Computed values

Q: What does r2SCAN+rVV10 give for GeIrK [P4/nmm, tetragonal]?
A: The volume is 23.5 Å³/atom.

Task: estimate the r2SCAN result for the (111) face of FeHfTe [F$\bar{4}$3m, cubic] (spin-restricted) (remark: may be polar).
Answer: surface energy 1.55 J/m2

Task: estimate the HSE06 result for HfO$_{4}$Sn$_{2}$ [P4$_{2}$/mbc, tetragonal].
Answer: net magnetic moment 0.00 μB/atom

Task: estimate the r2SCAN result for a neutral O vacancy in Ba8BiZn4W3O24 [Pm-3m].
Answer: change of the net moment by a vacancy 0.00 μB

Task: estimate the r2SCAN result for a single copper impurity atom in C$_{2}$MgN$_{3}$Zr$_{4}$ [Immm, orthorhombic].
Answer: change of volume by one atom of Cu 1.8 Å³

Q: What does r2SCAN give for the (001) face of HgTa$_{3}$Ti [P4/nmm, tetragonal]?
A: The work function is 4.48 eV.

Task: estimate the r2SCAN result for KGdHfO4 [Pbcm] (remark: the magnetic order is undecided).
Answer: largest atomic moment 6.82 μB, magnetisation 0.00 T and lead of parallel spins over the best other order -2 meV per magnetic atom

Q: What does r2SCAN give for the (01$\bar{1}$2) face of AgLaO$_{2}$ [R$\bar{3}$m, rhombohedral] (remark: on (01−12), O next to La, H to O)?
A: The energy of H2O's fragments side by side in r2SCAN is -0.70 eV.

Task: estimate the r2SCAN result for PbLu2S4 [Fd-3m].
Answer: net magnetic moment 0.00 μB/atom

Q: What does r2SCAN+rVV10 give for In2SbSeS [P-3m1]?
A: The formation energy is -0.52 eV/atom.

Task: estimate the PBEsol result for GaLaNRu [P4/nmm, tetragonal].
Answer: net magnetic moment 0.00 μB/atom

As measured, TaSi2 (P6422) has a volume of 14.47 Å³/atom (diffraction).
Q: What does r2SCAN give for C40 TaSi2 [P6422]?
A: The volume is 14.4 Å³/atom.